Simulation summary

We ran DFT (r2SCAN) on PSSc$_{2}$ (1 1 0) (P4/mmm, tetragonal) and found that its surface energy is 0.72 J/m2.

When C14 Co$_{2}$Mg is calculated with DFT (r2SCAN), the largest atomic moment is 1.89 μB, the magnetisation is 0.96 T, the size of the spin polarisation at Fermi level is 62 % and the lead of parallel spins over the best other order is 67 meV per magnetic atom.

We ran DFT (r2SCAN) on Al$_{4}$Pt$_{3}$Si$_{4}$ (1 7 0) (Ibam, orthorhombic) and found that its surface energy is 1.14 J/m2.

When Bi$_{4}$Ni$_{2}$O$_{9}$ (Pna2$_{1}$, orthorhombic) is calculated with r2SCAN+U, the net moment is 0.00 μB/atom.

When CuAlGe2Si4As4 (C222) is calculated with hybrid DFT (HSE06), the net moment is 0.00 μB/atom.

We ran Boltzmann equation in r2SCAN on Be$_{2}$O$_{6}$SbSc (R-3, rhombohedral) (temperature: 300) and found that its mean lattice thermal conductivity at 300 K by the Boltzmann equation in r2SCAN is 20.43 W/(m K), its lattice thermal conductivity in its worst direction at 300 K by the Boltzmann equation in r2SCAN is 17.59 W/(m K), its ratio of the best direction's lattice thermal conductivity to the worst's at 300 K by the Boltzmann equation in r2SCAN is 1.24, its mean width of the phonons, as a share of their frequency, at 300 K by the Boltzmann equation in r2SCAN is 0.81 % and its share of the lattice thermal conductivity that is tunnelling between modes at 300 K by the Boltzmann equation in r2SCAN is 1.38 %.

When As$_{4}$Cd$_{2}$GeSi (I-4, tetragonal) is calculated with DD-r2SCANH with spin-orbit coupling, the computed band gap is 0.96 eV.

We ran Boltzmann equation in PET-MAD, on a structure that the potential relaxed and DFT didn't on Mg$_{2}$Sb$_{2}$Zn (I4$_{1}$/acd, tetragonal) (temperature: 300) and found that its mean lattice thermal conductivity at 300 K by the Boltzmann equation in a learned potential is 1.29 W/(m K), its lattice thermal conductivity in its best direction at 300 K by the Boltzmann equation in a learned potential is 1.34 W/(m K), its lattice thermal conductivity in its worst direction at 300 K by the Boltzmann equation in a learned potential is 1.17 W/(m K), its ratio of the best direction's lattice thermal conductivity to the worst's at 300 K by the Boltzmann equation in a learned potential is 1.15, its mean lattice thermal conductivity with one isotope of each element at 300 K by the Boltzmann equation in a learned potential is 1.29 W/(m K) and its mean width of the phonons, as a share of their frequency, at 300 K by the Boltzmann equation in a learned potential is 2.93 %.

We ran DFT (r2SCAN) on CsCl-type CoZr and found that its shear modulus is 67 GPa and its Young's modulus is 173 GPa. Measurements on it find a shear modulus of 49.2 GPa (polycrystal, 296 K, ultrasonic) and a Young's modulus of 132 GPa (polycrystal, 296 K, ultrasonic).

When C$_{4}$Ti$_{2}$VW (P2/m, monoclinic) is calculated with r2SCAN with the coupling to phonons, the Sommerfeld coefficient γ in r2SCAN is 12.58 mJ/(mol K²).

We ran DFT (r2SCAN) on HfN$_{6}$Sc$_{4}$Ti (C2, monoclinic) and found that its ratio of the second-greatest to the greatest of the three principal plasma energies is 0.99, its share of sunlight that a flat surface absorbs is 51 %, its transmittance of daylight through a film 200 nm thick is 15 %, its plasmonic quality −ε1/ε2 at 555 nm is 0.00, its reflectance at 555 nm is 8 % and its contrast of the reflectance between polarisations at 555 nm is 0 points.

We ran r2SCAN+rVV10 on Se$_{4}$SiZn$_{2}$ (P-42m, tetragonal) and found that its volume is 23.0 Å³/atom.

When La$_{2}$MgNS$_{2}$ (P-3m1, trigonal) is calculated with r2SCAN+rVV10, the volume is 20.3 Å³/atom.

We ran r2SCAN, Reuss's bound at 300 K on CaF$_{8}$Rb$_{6}$ (Fm-3m, cubic) and found that its Reuss bulk modulus at 300 K by r2SCAN is 25.5 GPa.

When LaCd9Zn2 (I41/amd) is calculated with DFT (r2SCAN), the density is 8.34 g/cm³, the energy above competing phases is 47 meV/atom, the cohesive energy is 1.55 eV/atom and the states at Fermi level is 0.31 per eV per atom.

When Mo$_{7}$Si (Pm-3, cubic) is calculated with anisotropic Eliashberg theory in PBEsol, the superconducting temperature by anisotropic Eliashberg theory is 10.8 K.

When O$_{7}$P$_{2}$Sn (P6$_{3}$/m, hexagonal) is calculated with an optimally tuned hybrid (PBE-based, with a spin-orbit correction), the computed excess of the least direct gap over the band gap, by the optimally tuned hybrid is 0.00 eV.

We ran r2SCAN+rVV10 on CdTe2 (Pa-3) and found that its density is 6.60 g/cm³, its energy above competing phases is 42 meV/atom and its cohesive energy is 2.40 eV/atom.

When AlGaRu (Fdd2, orthorhombic) is calculated with hybrid DFT (HSE06), the computed least direct gap is 1.61 eV.

We ran HSE06 with spin-orbit coupling where it matters, over all directions on SnICl (Pmn21) (carriers: electrons) and found that its mean electron mass is 0.72 m_e.

We ran Meep, on r2SCAN on Ca$_{3}$LaSn$_{4}$ (Pmm2, orthorhombic) (gap: HSE06, wavelength: 365, period: 100, width: 30, height: 150) and found that its wire-grid extinction ratio at 365 nm is 27.4 dB and its wire-grid transmittance at 365 nm is 66 %.

When Ac$_{2}$O$_{7}$RhY (Cmcm, orthorhombic) is calculated with DFT (r2SCAN), the density is 7.90 g/cm³, the cohesive energy is 6.05 eV/atom and the states at Fermi level is 0.154 per eV per atom.

When AsGaSZn (Pmm2, orthorhombic) is calculated with DFT (r2SCAN), the volume is 21.4 Å³/atom.

We ran DFT (r2SCAN) on CrGe$_{2}$Ta$_{4}$V$_{5}$ (Amm2, orthorhombic) and found that its net moment is 0.00 μB/atom.

When C$_{3}$MoReSc (P6$_{3}$mc, hexagonal) is calculated with DFT (r2SCAN), the energy of formation is -0.32 eV/atom.

We ran DFT (r2SCAN) on VRuRh3Ir (Amm2) and found that its shear modulus is 176 GPa and its Young's modulus is 440 GPa.

We ran DFT (r2SCAN) on Hg$_{3}$S$_{4}$Zn (0 0 1) (I-42m, tetragonal) and found that its surface energy is 0.24 J/m2.

We ran r2SCAN's bands fitted to HSE06's (with spin-orbit coupling) on AlAuSnTe$_{4}$ (I-4, tetragonal) (temperature: 600, bands: hse06, carriers: holes, doping: 19) and found that its band gap of the bands used, in HSE06 with spin-orbit coupling is 0.81 eV.

When PbAl2Te4 (I422) is calculated with DFT (r2SCAN), the energy of formation is -0.51 eV/atom.

When RuSiTi (2 1 0) (Pnma, orthorhombic) is calculated with DFT (r2SCAN), the surface energy is 2.28 J/m2.

When B$_{6}$RuW$_{2}$ (Cmcm, orthorhombic) is calculated with DFT (r2SCAN), the bulk modulus is 318 GPa.

When TiNbO2 (R-3m) is calculated with DFT (r2SCAN) (remark: the magnetic order is undecided), the largest atomic moment is 0.07 μB, the magnetisation is 0.03 T, the size of the spin polarisation at Fermi level is 21 % and the lead of parallel spins over the best other order is 1 meV per magnetic atom.